TaSr2ScO6 [#25] was studied in MACE-MPA-0 (machine-learned potential), where its formation energy equals -3.30 eV/atom.
Within DFT-PBE, Zn4HgTe5 [Imm2] (on the lattice of Cd4HgTe5) is found to have a mean distance to the nearest neighbour of 2.837 Å and a mean distance from the Zn site to its 4 nearest neighbours of 2.839 Å.
Within DFT-PBE, B2S2Te [I41md] (at 4.5 GPa) (remark: without LO-TO splitting) is found to have a highest zone-center phonon of 785 cm-1.
AlAuMn2 [#47] was studied in DFT-PBE, where its magnetic moment equals 1.56 μB/atom.
zinc-blende GaAs [F-43m] (+1% uniaxial strain along [110]) was studied in RPBE, where its energy relative to the unstrained cell equals 2.184 meV/atom and its uniaxial stress, positive in tension equals 0.922 GPa.
Pd3AuCu4 [Pmm2] was studied in DFT-r2SCAN (remark: doubtful: the k-mesh, or the interpolation on it, may be too coarse), where its density of states within about 0.2 eV of the Fermi level equals 0.359 states/eV per atom.
Within DFT-PBEsol, Co2Ni2GeSi3 [Pm] (-1.5% biaxial strain in the (100) plane) is found to have a longest distance from Si to its first shell of neighbours of 2.665 Å and a strain normal to the (100) plane of 1.465 %.
Within DFT-PBE, Cd2OFCl [#67] is found to have an electron effective mass of 0.28 m_e.
ordered Sn0.5Ge0.5Te2 [#36] (+1.5% biaxial strain in the (010) plane, other dimensions held) was studied in rev-vdW-DF2, where its density of states within about 0.4 eV of the Fermi level equals 0.462 states/eV per atom.
Within PET-OMat-S (machine-learned potential), Cu2SiP2Cl2 [#42] is found to have a lowest optical phonon at the zone centre (negative if imaginary) of 10.21 cm⁻¹.
bcc W (-0.75% biaxial strain in the (110) plane) was studied in DFT-PBE, where its calculated band gap equals 0.00 eV. Experiment gives unstrained W (Im-3m) a band gap of 0 eV (a metal, no gap).
Within PBE0@PBE, Pt3AlAgO8 [#160] is found to have a calculated smallest direct gap of 3.535 eV.